With r2SCAN, we obtain for a (01-17)-oriented surface of Ta3C2 [P-3m1] a r²SCAN adsorption energy of F of -2.53 eV. Calculations on Mg2Au3TaO6 [C2/m] with r2SCAN yield a mass density of 9.87 g/cm³, an energy above the convex hull of competing phases of 34 meV atom⁻¹ and a cohesive energy per atom of 5.14 eV per atom. With r2SCAN, we obtain for a (001)-oriented surface of GeSeF2 [Pna21] (remark: may be polar) an E_surf of 0.2 J m-2. With HSE06 with spin-orbit coupling where it matters, at 300 K, we obtain for MgGa2GeN4 [I-42m] an n-type DOS effective mass md* at the HSE06 level of 0.22 m0. With r2SCAN, we obtain for NbNiP [Pnma] a shear modulus of elasticity of 105 GPa and a tensile modulus of 274 GPa. With HSE06, we obtain for LiMg14InSe2S14 [P4/mmm] a cell volume per atom of 18 A^3/atom. Calculations on Sr16Ag2Zr3Ti11O48 [P1] with r2SCAN yield a smallest principal value of the conduction-band effective mass tensor of 0.42 m0, a maximum directional electron effective mass of 4.62 m0, an energy separation to the next conduction band at the CBM of 0.49 eV, a minimum energy separation to the next conduction band for states near the CBM of 0.36 eV, an abs(Ec↑ − Ec↓) of 0.00 eV and a hole effective mass in the lightest direction of 0.35 m0. With revTPSS, we obtain for ScAu2Al [Fm-3m] a formation energy of -0.7 eV per atom. With PBEsol, we obtain for NaHf2Ta2Al13Si [P4/nmm] a Wulff-shape surface energy Σγ_hkl A_hkl/ΣA_hkl of 0.59 J m-2, a fractional area of the dominant set of symmetry-equivalent faces on the Wulff polyhedron of 76 %, a particle flatness (Wulff model) of 5.96, an elongation ratio of the Wulff shape of 1, an equilibrium crystal shape (ECS) sphericity Ψ of 0.57 and a formation energy of a 5-nanometer particle of -0.180 eV per atom. With HSE06, we obtain for PbIn16Se7S16 [C2] a cell volume per atom of 32 A^3/atom. With r2SCAN, we obtain for a (0001)-oriented surface of MnNi5Ge3 [P63/mcm] an E_surf of 1.3 J m-2. Calculations on MgAgAl [Cmcm] with r2SCAN yield a total magnetic moment per atom of 0.0 Bohr magnetons per atom. With HSE06, we obtain for Zr2N2Te [P42/nmc] a computed energy band gap of 1.5 eV. Calculations on a (0001)-oriented surface of IrS2 [P-3m1] with optB86b-vdW yield an E_surf of 0.3 J m-2. With HSE06, we obtain for rock-salt CaTe [Fm-3m] a cell volume per atom of 32 A^3/atom. Experiment gives it a volume of 31.93 Å³/atom (diffraction). With r2SCAN, we obtain for Ti9Ru15Ge8 [P42/nnm] (remark: the magnetic order is undecided) a total magnetic moment per atom of 0.0 Bohr magnetons per atom.